First-principles data

1. monoclinic Ge2SbPTe6 (space group No. 6): r2SCAN+rVV10 cell volume per atom 28.6 Å³/atom
2. rhombohedral BaZn2Al (space group No. 166): r²SCAN DOS within ~0.2 eV of E_F 0.606 states/eV per atom, average v_F 5.299 10⁵ m/s
3. rhombohedral Sc2GaAl2N5 (space group No. 166), neutral Sc vacancy defect, 40-atom cell, from the pure elements: PET-OMAD-S+D3(BJ) (machine-learned potential) defect formation enthalpy ΔH_f 9.44 eV
4. orthorhombic LuScCu2O2SeS (space group No. 44): r²SCAN crystal density 6.889 g/cm^3, average nearest-neighbour interatomic distance 2.266 Å, lattice parameter a 5.261 Å, unit cell dimension b 5.273 Å, lattice constant c 17.03 Å, average distance from Se to its 4 nearest neighbors 2.489 Å
5. monoclinic Zr2Ta2WC5 (100) surface (space group No. 12), 13.8 Å film: PBEsol workfunction 4.32 eV
6. trigonal InAl2P3 (space group No. 156), neutral Al vacancy defect (site 2 of 4), 48-atom cell: PBEsol (remark: doubtful: the moment doesn't fit the electron count, so bands are partly filled on this k-mesh) calculated widest DOS gap near the Fermi level E_F 0.922 eV, calculated highest occupied to lowest unoccupied eigenvalue gap 0.000 eV
7. rhombohedral perovskite lanthanum aluminate, substitutional Nb impurity at the La site, 1 in 8: HSE06 calculated widest DOS gap near the Fermi level E_F 2.845 eV, calculated highest occupied to lowest unoccupied eigenvalue gap 2.156 eV, total magnetic moment per cell 2 μB, max. atomic spin moment m_s 1.258 μB [observed: undoped LaAlO3 (R-3c): band gap = 5.6 eV (single crystal, optical measurement)]
8. tetragonal zinc titanium nitride (ZnTiN2) (space group No. 122), neutral Ti on the Zn site, 40-atom cell, from the pure elements: SevenNet-l3i5 (machine-learned potential) defect formation enthalpy ΔH_f -1.95 eV
9. Heusler NbCo2Al: r2SCAN-L DOS within ~0.4 eV of E_F 0.282 states/eV per atom, spin polarisation near the Fermi level 91.28 %, max. atomic spin moment m_s 1.067 μB [observed: ordered moment = 0.67 μB (for Co)]
10. orthorhombic La2Cu2O5 (space group No. 55), substitutional Ca impurity at the La site, 1 in 8: vdW-DF3-opt2 DOS within ~0.4 eV of E_F 0.235 states/eV per atom
11. tetragonal Sr2Pt4CuAl3 (space group No. 115), substitutional Ga impurity at the Al site (4-fold site), 1 in 12: PBEsol ΔE_sub 0.20 eV
12. AlB2-type vanadium diboride (space group No. 191), substitutional Cl impurity at the B site, 1 in 16: LDA (remark: doubtful: it includes the strain energy of another functional's geometry) ΔE_sub 8.57 eV
13. monoclinic BaSrGeO4 (space group No. 11): r2SCAN+D3(BJ)-ATM calculated widest DOS gap near the Fermi level E_F 4.581 eV, calculated highest occupied to lowest unoccupied eigenvalue gap 4.581 eV
14. hexagonal FrLuS2 (11-20) surface (space group No. 194), 4.0 Å film: HSE06 calculated smallest valence-to-conduction band gap at the same k-point 3.767 eV
15. hexagonal CaNi2Ga (10-10) surface (space group No. 194), 10.6 Å film: HSE06 (remark: doubtful: it includes the strain energy of another functional's geometry) surface energy 1.54 J/m2
16. RbICl6 (space group R-3m): r²SCAN (remark: doubtful) electron effective mass m* 0.64 m_e